Simulation summary

wurtzite InAs(11-20) surface, 4.4 Å slab by DFT-PBE -> specific surface energy 0.34 J m-2; vs observed: InAs (F-43m): surface energy = 0.43 J/m² (single crystal, (110) face, indentation)
α-SnO (space group P4/nmm, No. 129), two-dimensional crystal, number of layers: 5 by DFT (LDA) -> theoretical VBM–CBM gap 0.00 eV; vs observed: SnO (P4/nmm): optical gap = 4.2 eV (nanostructure, 1 layer, electron energy-loss onset)
alpha-quartz GeO2 (space group P3221) by DFT (r2SCAN) -> volume per atom 13.6 Å³/atom; vs observed: volume = 13.54 Å³/atom (298 K, diffraction)
NbMo2CN2 (space group P3m1), (11-20) surface, 8.8 Å film by DFT (r2SCAN) -> work function 4.34 eV
fcc Pd(111) surface, 18.2 Å slab by DFT-PBE -> near-Fermi-level density of states (DOS, window half-width ≈ 0.2 eV) 2.264 states/eV per atom
orthorhombic MoWTi2Si4 (space group Pmm2, No. 25), Hf atom occupying a Ti lattice site (next to 6 Si, 2 Ti and 4 W), site fraction 1/8 by MS2 -> near-Fermi-level density of states (DOS, window half-width ≈ 0.4 eV) 0.409 states/eV per atom
SbTaSe4, two-dimensional crystal by rev-vdW-DF2 -> theoretical VBM–CBM gap 0.00 eV
WMo3S6Se2 (space group Cm), Bi substituting for Mo (site 3 of 3), 1 in 6 by PET-OMAD-S+D3(BJ) (machine-learned potential) -> energy of substitution 6.01 eV
rhombohedral FeScO3 (space group R32, No. 155) by DFT-PBE (remark: not the ground state) -> cell length a 5.245 Å, lattice constant c 14.20 Å
potarite (PdHg) (space group P4/mmm), Ga substituting for Hg, 1 in 16 by DFT-PBE -> near-Fermi-level density of states (DOS, window half-width ≈ 0.4 eV) 0.336 states/eV per atom
trigonal Mo2W2SSe7 (space group P3m1, No. 156), neutral Se vacancy (site 4 of 7), 36-atom supercell by HSE06@PBE -> theoretical maximum gap around the Fermi energy 1.115 eV, theoretical energy gap between occupied and unoccupied states 1.115 eV
orthorhombic TlAgTe(010) surface (space group Pnma, No. 62), 9.9 Å slab by SevenNet-0 (machine-learned potential) (remark: doubtful: the cells may differ in a second way, such as a distortion that only some of them made, so their differences needn't come from the stated change) -> specific surface energy 0.21 J m-2
rhombohedral AlIn2Sc4N7 (space group R3m, No. 160), neutral In vacancy (site 2 of 2), 42-atom supercell by DFT-PBE (remark: doubtful: the moment doesn't fit the electron count, so bands are partly filled on this k-mesh) -> theoretical maximum gap around the Fermi energy 1.109 eV, theoretical energy gap between occupied and unoccupied states 0.000 eV
orthorhombic ZrGeO4 (space group Cmmm, No. 65) by HSE06@PBE -> theoretical VBM–CBM gap 3.24 eV
monoclinic Bi2Sb4Se6Te3 (space group C2/m, No. 12) by PET-OMat-S+D3(BJ) (machine-learned potential) -> softest optical mode frequency at q = 0 (negative if unstable) 38.87 1/cm
K2NiF4-type MnSr2O4(001) surface, 6.3 Å slab by DFT-PBE (remark: not the ground state; doubtful) -> near-Fermi-level density of states (DOS, window half-width ≈ 0.2 eV) 0.089 states/eV per atom, electron spin polarization in an energy window around E_F 99.79 %